Computed values

At the mBEEF level, VTe2 (P-6m2) (on the lattice of MoTe2) shows a largest local spin magnetic moment μ_spin of 1.333 Bohr magnetons.

At the PET-MAD-S 1.6 (machine-learned potential) level, Br₄Fr₃K (Cmmm) (under uniaxial strain of -3% in the [010] direction) (remark: doubtful: it relaxed to a cell whose proportions differ from the given one's by over 8%) shows a strain energy per atom of 3.451 meV atom⁻¹ and a uniaxial normal stress (compression negative) of -0.826 GPa.

At the r2SCAN level, Ca2PtCuAl4 (Amm2) (on the lattice of Ba2PtCuAl4) shows a B0 of 18 GPa.

According to r2SCAN, SnTaMoS6 (P3m1) (at 3 GPa) has a density of states N(E) averaged over approximately EF ± 0.2 eV of 0.317 states/eV per atom.

At the PET-OMAD-S (machine-learned potential) level, PbSeTi (P4/nmm) shows a formation enthalpy of -0.29 eV/atom.

At the r2SCAN+D3(BJ) level, auric fluoride (C2/m) (using the CuF₃ cell parameters) (remark: doubtful: the result may have an error that comes from the set-up or the analysis) shows a reflectivity R(λ = 589 nm) of 5.451 %, an index of refraction at 589 nm of 1.447 and an optical constant k at λ = 589 nm of 0.366.

According to LDA, Sb₄Se₃Te₃ (R-3m) (remark: doubtful: it includes the strain energy of another functional's geometry) has a formation enthalpy of -0.19 eV/atom.

According to HSE06, CuLaS₃Sr (Cmcm) (under uniaxial strain of +1.6% in the [010] direction) has a theoretical smallest valence-to-conduction band gap at the same k-point of 2.553 eV. Experimentally, unstrained CuLaS3Sr (alloy, Pnma) has a band gap of 1.86 eV (diffuse reflectance).

At the r2SCAN level, SSe₉Ti₅ (P3m1) shows a density of states N(E) averaged over approximately EF ± 0.4 eV of 0.305 states/eV per atom.

At the LDA level, SnZn₃ (Pm-3m) shows a Poisson's ratio (Voigt–Reuss–Hill average) of 0.457.

According to HSE06, Fe2Co5Ni (I4/mmm) (remark: doubtful: it includes the strain energy of another functional's geometry) has a formation enthalpy of -0.10 eV/atom.

At the r2SCAN level, NiHf (P31m) shows a mean atomic volume of 15.7 Å3/atom.

According to r2SCAN, Hg₃Mg₂Te₅ (I-4m2) has a polycrystalline shear modulus in the Voigt-Reuss-Hill approximation of 13.70 GPa, a polycrystalline Young's modulus (Hill) of 36.78 GPa, an elastic constant C11 of 62.52 GPa, an elastic constant C12 of 22.40 GPa and an elastic constant C13 of 33.29 GPa.

At the MACE-MPA-0 (machine-learned potential) level, GdOSi (R-3m) shows a lowest Γ-point phonon frequency excluding acoustic modes (imaginary reported as negative) of 94.14 cm⁻¹.

At the HSE06 level, Hf₄Se₅TaTe₅ (P3m1) shows a density of states N(E) averaged over approximately EF ± 0.4 eV of 0.172 states/eV per atom.

At the PBEsol level, CuBiO2 (P21/m) (-1.5% biaxial strain in the (001) plane) shows a lowest Γ-point phonon frequency excluding acoustic modes (imaginary reported as negative) of 68.03 cm⁻¹.